Simulation summary

## MnP-type MnAs
GGA-PBEsol results
remark: not the ground state
magnetic moment: 0.00 μB/atom
experimental value: MnAs (hexagonal NiAs-type, P63/mmc): saturation moment per atom 1.7 μB (single crystal, 0 K, magnetization)

## orthorhombic PtCoFe₂ (Amm2), uniaxial [001] strain of +3%, laterally clamped
GGA-PBE results
magnetic moment: 1.91 μB/atom

## monoclinic Al₆Cu₂NiMn₃ (P2/m), pressurized to 4.5 GPa
GGA-PBEsol results
magnetic moment: 0.50 μB/atom

## MnFePtNi (Pmmm)
GGA-PBEsol results
magnetic moment: 1.79 μB/atom

## C15 Co₂Nb (Fd3̄m)
GGA-PBEsol results
remark: doubtful
magnetic moment: 0.01 μB/atom

## trigonal Mn₂HgCdS₄ (P3m1), fixed CdHgZn₂S₄ cell
GGA-PBEsol results
magnetic moment: 1.24 μB/atom

## cubic antiperovskite ZnFe₃C, biaxially strained by +0.8% in the (001) plane
r2SCAN meta-GGA results
magnetic moment: 1.38 μB/atom

## cubic Pd₂CoFe (Fm3̄m)
GGA-PBE results
magnetic moment: 1.40 μB/atom

## SrFePb2S6 (I-42m)
GGA-PBEsol results
remark: doubtful
magnetic moment: 0.36 μB/atom

## hexagonal MnIr₂Ba₃O₉ (P6₃/mmc)
PBE+U results
magnetic moment: 0.31 μB/atom

## rhombohedral Sb₂RuFeO₆ (R3)
GGA-PBEsol results
magnetic moment: 0.38 μB/atom

## tetragonal Ni₃Pd₃FeMn (P4̄m2)
WC results
magnetic moment: 1.19 μB/atom

## tetragonal Ni₂LiSbO₄ (P4/nmm)
r2SCAN meta-GGA results
magnetic moment: 0.00 μB/atom

## tetragonal PdFe₂Ru (P4/mmm), pressurized to 8 GPa
GGA-PBEsol results
remark: doubtful
magnetic moment: 0.00 μB/atom

## half-Heusler MnCoSb (F-43m)
revPBE results
magnetic moment: 1.00 μB/atom
experimental value: saturation moment per atom 1.33 μB (C1b)

## inverse spinel Fe₃O₄
GGA-PBEsol results
remark: not the ground state
magnetic moment: 1.84 μB/atom
experimental value: saturation moment per atom 0.6 μB (spinel)

## Fe2PtPd (P4/mmm), -3% biaxial strain in the (100) plane, other dimensions held
GGA-PBE results
magnetic moment: 1.59 μB/atom

## L12 Ni₃Fe
r2SCAN meta-GGA results
magnetic moment: 1.31 μB/atom
experimental value: saturation moment per atom 1.2 μB (Cu3Au type, 0 K, ordered state)

## rhombohedral Mn₂PCl (R3̄m), pressurized to 6 GPa
PBE+U results
magnetic moment: 0.00 μB/atom

## tetragonal Cu₂SrB₂O₆ (I4/mcm), biaxially strained by +3% in the (100) plane, cell otherwise fixed
GGA-PBE results
remark: not the ground state; doubtful
magnetic moment: 0.00 μB/atom

## trigonal Co₂Ir (P3̄m1), biaxially strained by +0.8% in the (0001) plane
DFT-LDA results
magnetic moment: 1.01 μB/atom

## RuBi2FeO6 (C2/m)
r2SCAN meta-GGA results
magnetic moment: 0.57 μB/atom

## orthorhombic Zn₂NiMnTe₄ (Pmm2), biaxially strained by -1% in the (001) plane
GGA-PBEsol results
remark: doubtful: the k-mesh, or the interpolation on it, may be too coarse
magnetic moment: 0.42 μB/atom

## orthorhombic FeNi (Fmmm)
optB86b-vdW results
magnetic moment: 1.55 μB/atom
experimental value: Fe0.5Ni0.5 (alloy, Fm-3m): saturation moment per atom 1.56 μB (single crystal, 300 K, disordered, volume magnetization)